First-principles data

DFT-LDA gives MoV5 in P2/m a density of electronic states g(E) within roughly 0.4 eV on either side of the Fermi level of 1.382 states/eV per atom.

r²SCAN gives Lu3HfPd4 in Cm (remark: without LO-TO splitting) a highest-frequency Γ mode without LO–TO splitting of 162 cm-1.

WC gives AuLaMgP2 in P3m1 a calculated Eg (direct) of 0.845 eV.

GGA-PBEsol gives ordered RbLi2P0.5Sb0.5 in Pmm2 an elastic Debye temperature θD of 229.8 K.

Experiment gives Al2BaO4 (P63) a refractive index of 1.683 (at 589 nm). r²SCAN predicts that Al2BaO4 in C2 (remark: doubtful) has an average high-frequency dielectric constant of 2.856 and a static refractive index n(0) averaged over directions of 1.690.

rVV10 gives BSeCl in Amm2 (+2% uniaxial strain along [010]) a mean atomic volume of 24.5 Å^3/atom.

DFT-LDA predicts that Si2CGe in I-42d (-2.25% biaxial strain in the (001) plane, other dimensions held) has a strain-induced change in total energy of 15.72 meV atom⁻¹ and a mean in-plane stress σ∥ (positive = tensile) of -7.996 GPa.

In experiments on Cl3CsMg (P63/mmc), the band gap is 8.5 eV. B3LYP predicts that hexagonal Cl3CsMg has a calculated Eg of 6.90 eV.